Simulation summary

crystal	symmetry	case	observed	functional	remark	result
Zr-Au compound ZrAu$_{4}$	Pnma, orthorhombic	-	-	MACE-MPA-0 (machine-learned potential)	-	cell volume per atom 18.5 Å³ per atom
calcium strontium titanium oxide (Ca$_{2}$SrTi$_{3}$O$_{9}$)	Amm2, orthorhombic	-	-	DFT-PBE	-	average electron effective mass 0.66 m₀
ST12 Ge	-	-	bulk modulus 76 GPa (Ge-III, st12, pressure derivative fixed at 5, compression)	CHGNet 0.3.0 (machine-learned potential)	doubtful: it relaxed to a cell whose proportions differ from the given one's by over 8%	bulk modulus B$_{0}$ 44 GPa
wurtzite ZnS	P63mc	+2% biaxial strain in the (0001) plane	unstrained ZnS (P63mc): volume 19.81 Å³/atom (diffraction)	Stillinger-Weber (force field)	-	cell volume per atom 20.1 Å³ per atom
PbSiGe$_{2}$	P3m1, trigonal	-	-	MACE-MPA-0 (machine-learned potential)	-	cell volume per atom 26.9 Å³ per atom
WSTe	P-6m2	-	-	rev-vdW-DF2	-	formation enthalpy -0.43 eV/atom
demicheleite-(Br) (BiSBr)	Pnma	+1.5% uniaxial strain along [010]	unstrained BiSBr (Pnma): volume 26.00 Å³/atom (diffraction)	PBE+D3(BJ)	-	cell volume per atom 26.9 Å³ per atom
Cd-Bi compound Cd$_{2}$Bi	P6/mmm, hexagonal	-	-	DFT-PBEsol	-	density of states within about 0.2 eV of the Fermi energy 0.491 states/eV per atom; mean carrier speed at the Fermi energy 9.327 10⁵ m/s
lanthanum cobalt arsenide (LaCo$_{2}$As$_{2}$)	I4/mmm, tetragonal	-	net moment 0.176 μB/atom (with 1.98 Co atoms per formula unit, at 10 K, from the magnetisation in a field, on a polycrystal)	DFT-PBEsol	-	magnetic moment 0.33 Bohr magnetons per atom
Cd3CoS4	Amm2	-	-	DFT-PBEsol	-	maximum local spin moment 2.353 μ_B
NiFe	R-3m	-	Fe0.5Ni0.5 (alloy, Fm-3m): saturation moment per atom 1.56 μB (single crystal, 300 K, disordered, volume magnetization)	WC	-	magnetic moment 1.44 Bohr magnetons per atom
Sn$_{3}$GeSe$_{4}$	-	two-dimensional structure	-	DFT-PBE	-	mean nearest-neighbor separation 2.764 Å; height difference Δz between the highest and lowest atoms 2.490 Å; unit-cell edge length a 7.226 Å; ⟨d⟩ from the Se site to its 4 NNs 2.820 Å
strontium titanium oxide (SrTiO$_{3}$)	P4mm, tetragonal	-	SrTiO3 (Pm-3m): band gap 3.2 eV (bulk)	GW (G₀W₀@LDA)	-	computed E$_{g}$ 3.45 eV
SnPb3C2Ge2	Pmm2	-	-	DFT-PBE	-	cell volume per atom 25.4 Å³ per atom
gallium phosphide (GaP)	-	under uniaxial strain of +2% in the [110] direction, other dimensions fixed	unstrained GaP (F-43m): highest zone-centre phonon 364.2 cm⁻¹ (far-infrared ellipsometry)	PBE+D3	without LO-TO splitting	ω$_{max}$(Γ) 346 cm⁻¹
BiSbTe$_{3}$	-	two-dimensional structure, -1.5% equibiaxial in-plane strain	-	r2SCAN+D4	doubtful	IP 5.13 eV
Mg$_{3}$SeTe$_{2}$	P3m1, trigonal	-	-	DFT (LDA)	-	formation enthalpy -0.95 eV/atom
GaAlPAs	Pmm2, orthorhombic	under uniaxial strain of -2.4% in the [010] direction	-	rSCAN	-	computed E$_{g}$ (direct) 1.569 eV
zinc blende SiGe	F$\bar{4}$3m, cubic	-	-	DFT-PBE	-	polycrystalline shear modulus in the Voigt-Reuss-Hill approximation 57.02 GPa; Young's modulus (Voigt–Reuss–Hill average) 136.1 GPa; single-crystal elastic constant C11 131.8 GPa; single-crystal elastic constant C12 45.19 GPa; single-crystal elastic constant C44 68.52 GPa
lead zirconium titanium oxide (Pb$_{2}$ZrTiO$_{6}$)	P4mm, tetragonal	-	PbZr0.5Ti0.5O3 (tetragonal perovskite, mainly c-axis oriented, slight rhombohedral content, P4mm): static permittivity 250 (film, along c, 300 K, LCR meter)	DFT-PBEsol	-	static dielectric constant κ 131.2
CsBaClI$_{2}$	Pmmm, orthorhombic	-	-	DFT-PBEsol	-	cell volume per atom 48.8 Å³ per atom
yttrium chromium carbide (Y$_{3}$CrC$_{7}$)	Cmcm, orthorhombic	-	-	DFT-PBE	-	formation enthalpy 0.23 eV/atom
anatase-type ZrO$_{2}$	I4$_{1}$/amd, tetragonal	-	ZrO2 (phase not stated): shear modulus 95 GPa (ceramic, 298 K, dense, CaO-stabilised), Young's modulus 200 GPa (structural ceramic)	DFT-PBEsol	-	polycrystalline shear modulus in the Voigt-Reuss-Hill approximation 37.84 GPa; Young's modulus (Voigt–Reuss–Hill average) 106.2 GPa; single-crystal elastic constant C11 330.4 GPa; single-crystal elastic constant C12 107.7 GPa; single-crystal elastic constant C13 142.7 GPa
ScNbCS	R3m, rhombohedral	under uniaxial strain of -1.6% in the [0001] direction	-	DFT-PBE	-	density of states within about 0.2 eV of the Fermi energy 0.299 states/eV per atom; mean carrier speed at the Fermi energy 3.260 10⁵ m/s
AsGa$_{3}$N$_{4}$	P3m1, trigonal	-	-	GFN1-xTB (tight binding)	-	cell volume per atom 13.4 Å³ per atom
AgSbS$_{2}$	Pmmm, orthorhombic	-	AgSbS2 (phase not stated): formation enthalpy -103 kJ/mol (298 K, EMF)	DFT-PBEsol	-	formation enthalpy -0.04 eV/atom
Zn$_{2}$As$_{2}$O$_{7}$	C2/m, monoclinic	-1% equibiaxial strain in (010)	unstrained Zn2As2O7 (C2/c): volume 12.13 Å³/atom (240 K, diffraction)	DFT (r2SCAN)	-	cell volume per atom 11.8 Å³ per atom
GaAl2AsSb2	Pm	+2.25% shear strain between [010] and [100]	-	HSE06@PBE	-	computed E$_{g}$ (direct) 1.017 eV
lanthanum aluminum boride (LaAl$_{2}$B)	P6$_{2}$22, hexagonal	under uniaxial strain of +1% in the [11$\bar{2}$0] direction	-	DFT-PBE	-	lattice parameter c 8.240 Å; crystallographic density D$_{x}$ 4.486 g/cm3; mean nearest-neighbor separation 2.434 Å; shortest bond length from B to its first coordination sphere 2.203 Å; longest B bond length in the first coordination shell 2.214 Å; avg. transverse strain ε$_{T}$ -0.291 %
lead hafnium tin oxide (Pb$_{2}$HfSnO$_{6}$)	P4/mmm, tetragonal	-	-	DFT-PBEsol	-	formation enthalpy -1.99 eV/atom
In$_{3}$Al$_{3}$P$_{2}$As$_{4}$	Cm, monoclinic	+1.6% equibiaxial strain in (010)	-	DFT-PBEsol	-	cell volume per atom 25.0 Å³ per atom
sodium platinum hydride (Na$_{2}$PtH$_{6}$)	Fm$\bar{3}$m, cubic	+2% equibiaxial strain in (001)	-	DFT-PBEsol	-	strain energy per atom 1.042 meV/atom; ⟨σ$_{∥}$⟩ (tension positive) 0.944 GPa